- ZrIr2Co [P4/mmm, No. 123]: r2SCAN unit-cell parameter a 3.897 Å, lattice constant c 3.848 Å, volumetric mass density 15.19 g/cm3, mean NN distance 2.738 Å, shortest center-to-vertex distance in the Zr coordination polyhedron 2.738 Å, longest Zr–neighbour distance in the first coordination sphere 2.755 Å
- InGa5P2As4 [P3m1]: MACE-MPA-0 (machine-learned potential) (remark: without LO-TO splitting) maximum zone-center phonon frequency (no LO-TO splitting) 348 1/cm
- HfNb2WO10 [P4, No. 75], at 10 GPa: HSE06 calculated Eg (direct) 3.324 eV, median photon energy hν for optical transitions 9.170 eV
- SnGe2Si3N8 [Cc, No. 9]: GAM (remark: doubtful) orientationally averaged effective hole mass (harmonic average) 1.489 m_e
- Sc4As3P [Pm-3m, No. 221]: HSE06 (remark: doubtful: it includes the strain energy of another functional's geometry) enthalpy of formation -1.62 eV atom⁻¹
- HfTiTa2Si4 [Pmmm]: r2SCAN enthalpy of formation -0.35 eV atom⁻¹
- Fe6Cu3PdRu2 [P4/mmm, No. 123]: PBEsol calculated band gap 0.00 eV
- Y2Ag4In3 [P-3m1, No. 164]: SevenNet-l3i5 (machine-learned potential) mean atomic volume 22.3 Å³ per atom
- InAlP2 [P-4m2, No. 115]: PBE0@PBE calculated Eg (direct) 3.041 eV; vs measured: Al0.5In0.5P (alloy, F-43m): smallest direct gap 2.61 eV (film, 6e+17 carriers per cm³, p-type cladding layer in laser structure, photoreflectance)
- Sr2ZrRuO6 [Fm-3m, No. 225]: r²SCAN+rVV10 electronic DOS in a window of about ±0.2 eV centered on the Fermi energy 0.246 states/eV per atom, spin polarization around the Fermi energy -100 %, maximum atom-resolved spin moment 1.461 μ_B
- Bi4As2Se3 [P-3m1, No. 164], -0.75% axial strain in the [1-100] direction: r²SCANh calculated Eg (direct) 0.943 eV
- α-AgGaO2 [R-3m], +1.6% uniaxial strain along [0001]: PBEsol calculated Eg (direct) 1.629 eV; vs measured: unstrained AgGaO2 (Pna21): band gap 2.2 eV (powder)
- Cd2Mg2SeTe3 [P3m1, No. 156]: PBEsol enthalpy of formation -0.67 eV atom⁻¹
- C4H4Cl2HgN2 [C2/c, No. 15]: r²SCAN+D3(BJ) transverse wave speed cT in a polycrystalline solid 1.214 km s⁻¹, θD from the mean sound velocity 173.3 K
- CaInSn4 [Immm, No. 71], using the SrInSn4 cell parameters: LDA reflectance (589 nm) 75.20 %, refractive index at 589 nm 2.053, optical extinction coefficient at a wavelength of 589 nm 4.878, refractive index at 193 nm 0.358, optical extinction coefficient at a wavelength of 193 nm 1.908
- SiH4 [I-43m, No. 217], at 1 GPa: optB88-vdW mean atomic volume 11.1 Å³ per atom